DFT results

Y8C2BiPb3 in Amm2 | DFT (PBEsol) (remark: without LO-TO splitting) | top zone-centre optical mode 539 cm-1
MgHg2Te3 in P-3m1 | DFT (PBEsol) | formation energy per atom -0.27 eV/atom
orthorhombic Ta2Zn3Al3 in #47 | revTPSS (remark: doubtful: it includes the strain energy of another functional's geometry) | formation energy per atom -0.19 eV/atom
cubic MnF3 in #221, ferromagnetic | r2SCAN meta-GGA | magnetic moment 1.00 Bohr magnetons per atom
Nb7Cu in I4/mmm, +1.8% shear strain between [001] and [100] | r2SCAN meta-GGA | DOS within ~0.2 eV of EF 1.005 states/eV per atom | strain energy 0.738 meV/atom | shear stress τ 0.727 GPa
HfTiRh6 in P4/mmm, +2.4% biaxial strain in the (001) plane | DFT-LDA | DOS within ~0.2 eV of EF 0.996 states/eV per atom
HP1-SiS2 | PET-OMat-S+D3(BJ) (machine-learned potential) | average volume per atom 22.3 Å^3/atom; vs expt.: SiS2 (I-42d): volume = 21.34 Å³/atom (diffraction)
triclinic C8H26Al2N4 in #2, under an applied pressure of 1.5 GPa | GW (G0W0@PBE) | calculated E_gap 5.99 eV
tetragonal ordered Sn0.25Ge0.75 in #115 | mBEEF | DOS within ~0.2 eV of EF 0.030 states/eV per atom
rhombohedral AgCu6 in #166 | GFN1-xTB (tight binding) | average volume per atom 14.8 Å^3/atom
monoclinic Pb3MoO6 in #12, -2% (001) biaxial strain | r2SCAN meta-GGA | calculated lowest direct band-gap energy E_dir 1.223 eV
trigonal W2VSnTe8 in #156 | PBEsol+DMFT | calculated E_gap 0.00 eV
tetragonal BaAgSeF in #129 | SevenNet-0 (machine-learned potential) | formation energy per atom -2.05 eV/atom
C28H15N5 in P-1, at 1.5 GPa | rVV10 | unit cell dimension a 6.424 angstrom | b-axis lattice constant 8.031 angstrom | length of lattice vector c 17.80 angstrom | crystal density 1.558 g cm⁻³ | mean nearest-neighbour (NN) spacing 1.171 angstrom | smallest first-neighbour distance of nitrogen 1.019 angstrom
tetragonal ZrIrGa5 in #123 | mBEEF | DOS within ~0.2 eV of EF 0.347 states/eV per atom
Hf2Si in I4/mcm, -1.5% uniaxial strain along [100] | DFT (PBEsol) | DOS within ~0.2 eV of EF 0.416 states/eV per atom | strain energy 2.988 meV/atom | uniaxial tensile stress (negative in compression) -3.445 GPa
HfPtS3Te in P3m1, +3% uniaxial strain along [0001] | rev-vdW-DF2 (remark: doubtful: the gap is so narrow that the bands may be inverted) | mh* (harmonic average over directions) 2.119 mₑ
monoclinic Ba5Mg in #12 | DFT-LDA (remark: doubtful: it includes the strain energy of another functional's geometry) | formation energy per atom 0.05 eV/atom
rhombohedral C4F6 in #166, under an applied pressure of 1.5 GPa | r2SCAN+D3(BJ) (remark: doubtful) | mh* (harmonic average over directions) 8.428 mₑ
trigonal Li2ThBi2 in #164, under an applied pressure of 3 GPa | DFT (PBEsol) | average volume per atom 25.8 Å^3/atom
tetragonal Fe3AlSiGe in #123 | DFT (PBEsol) | average volume per atom 11.1 Å^3/atom
orthorhombic PtGeS in #29 | r2SCAN meta-GGA | average electron effective mass 0.24 mₑ
LiCd2GaTe4 in I-42m | DFT (PBEsol) | bulk modulus K 34 GPa
ScTlSe2O8 in P-3m1 | HSE06+BSE | median energy of optical excitations 7.286 eV
Fe5Co2Pt in R3m, +4.5% biaxial strain in the (0001) plane, other dimensions held | DFT (PBEsol) | magnetic moment 2.22 Bohr magnetons per atom
trigonal MoMnCrO6 in #149 | SCAN+rVV10 (remark: not the ground state) | calculated E_gap 0.00 eV
Gd3TiO in P-4m2 | DFT (PBEsol) (remark: doubtful) | formation energy per atom -1.08 eV/atom
monoclinic ordered In0.25Al0.75N in #6, under biaxial strain of +3% in the (001) plane, other dimensions fixed | DFT (PBEsol) | lowest zone-centre optic mode frequency (negative when imaginary) 136.4 cm-1 | mean clamped-ion dielectric constant 5.481 | n∞ (orientational average) 2.341
rhombohedral K4HgP2 in #166, +1% (11-20) biaxial strain | r2SCAN meta-GGA | calculated lowest direct band-gap energy E_dir 1.299 eV
trigonal Fe5Ge in #164, +1% (11-20) biaxial strain | r2SCAN meta-GGA | magnetic moment 2.06 Bohr magnetons per atom
tetragonal Sc3HfAg4 in #139, ordered, space group I4/mmm, 42% unlike pairs | r2SCAN meta-GGA | crystal density 7.792 g cm⁻³ | mean nearest-neighbour (NN) spacing 2.939 angstrom | unit cell dimension a 4.847 angstrom | length of lattice vector c 27.02 angstrom
orthorhombic Ag5Pd5Sn2 in #47, ordered, space group Pmmm, 67% unlike pairs | DFT (PBEsol) | DOS within ~0.4 eV of EF 0.323 states/eV per atom